r2SCAN+rVV10 run on orthorhombic Ba₂ZnAs₂ (Ibam) finished: mean atomic volume = 30.2 Å3/atom; vs expt.: volume 30.14 Å³/atom (200 K, diffraction)
r2SCAN+rVV10 run on orthorhombic Cd₄Se₃S (Pmn2₁) finished: bulk modulus B = 56 GPa
HSE06 run on B1 PbS finished: calculated smallest valence-to-conduction band separation at the same k-point = 0.80 eV, calculated band-gap energy (incl. SOC) = 0.30 eV; vs expt.: smallest direct gap 0.41 eV (rocksalt, 300 K, direct), band gap 0.4 eV (bulk)
r2SCAN+U run on MgFeGe2O6 (C2/c) finished: crystallographic density Dx = 4.76 g cm⁻³, ΔE vs. competing phases = -1 meV per atom
r²SCAN run on tetragonal CuAuSn (I4/mmm) finished: bulk modulus B = 104 GPa
PBEsol+DMFT at 600 K run on hexagonal Sr₃CrN₃ (P6₃/m) finished: percentage of magnetic-ion-derived states at the poorer edge of the DMFT gap Eg, reported as 0 if Eg is zero or set by a wide band = 0.00 %
HSE06 run on trigonal Ba₆N₃Br₂F (P3̄m1) finished: calculated band-gap energy = 1.92 eV
r2SCAN+rVV10 run on BaMg2P2 (P-3m1) finished: ΔEf = -1.13 eV atom⁻¹
PBEsol+DMFT at 600 K with a fixed double counting, paramagnetic run on orthorhombic MnAlGe (Fdd2), double counting: fixed, bands: pbesol, kelvin: 600 finished: DMFT bandgap Eg in the PM phase = 0.2 eV, largest long-lived local moment along one axis in paramagnetic DMFT = 0.43 Bohr magnetons, largest equal-time local moment ⟨m_z²⟩^(1/2) from dynamical mean-field theory (DMFT) = 2.11 Bohr magnetons; vs expt.: MnAlGe (P4/nmm): band gap 0 eV (metallic, no gap)
HSE06 run on rhombohedral Bi₂Sn₃Se₆ (R3̄m) finished: calculated band-gap energy = 0.38 eV
HSE06 run on SrZn2O3 (Cmc21) finished: calculated band-gap energy = 3.30 eV
r2SCAN+rVV10 run on 2H-NbSe₂ finished: crystallographic density Dx = 6.12 g cm⁻³, ΔE vs. competing phases = -47 meV per atom, crystal binding energy relative to isolated atoms = 5.04 eV atom⁻¹, DOS at the Fermi level = 0.28 per eV per atom; vs expt.: density 6.3 g/cm³
GW (G₀W₀@HSE06) run on hexagonal LaZrTa₃O₁₁ (P6₃22), start: HSE06 finished: calculated band-gap energy = 6.05 eV
r²SCAN run on LiCN (Pnma) finished: shear elastic modulus = 4 GPa, Young's modulus (Y) = 11 GPa
r²SCAN run on hexagonal Hf₄CN₃ (P6₃/mmc) finished: mean atomic volume = 12.0 Å3/atom
the RPA on a second structure type (on r2SCAN's orbitals) run on tetragonal RhPdAs (P4/nmm) finished: RPA energy difference (half-Heusler minus reference structure) = 115 meV per atom
r²SCAN run on orthorhombic Ti₅Si₄ (Pnma) finished: shear elastic modulus = 101 GPa, Young's modulus (Y) = 248 GPa; vs expt.: Ti5Si4 (P41212): Young's modulus 241 GPa (polycrystal, nanoindentation at 50 mN)
r²SCAN run on Cr3Si-type Ti₃Pt, nonmagnetic calculation finished: mean atomic volume = 15.8 Å3/atom; vs expt.: Ti3Pt (Pm-3n): volume 15.91 Å³/atom (diffraction)
r²SCAN run on CuAu-I-type MnPt, (110) facet finished: work function Φ = 4.48 eV
r²SCAN run on monoclinic TiO(SO₄) (C2/c), (001) facet finished: E_surf = 0.68 J m⁻²
r²SCAN run on monoclinic Cu₂ZnSiSe₂S₂ (C2) finished: mean atomic volume = 19.4 Å3/atom
r²SCAN run on BaNi2P2 (I4/mmm) finished: shear elastic modulus = 41 GPa, Young's modulus (Y) = 105 GPa
AFQMC on cohesion (against r2SCAN) run on tetragonal NaZnP (P4/nmm) finished: AFQMC correction to the cohesive energy = -0.03 eV atom⁻¹
r2SCAN+rVV10 run on rhombohedral MnTi₃Se₆ (R3̄) finished: mean atomic volume = 20.7 Å3/atom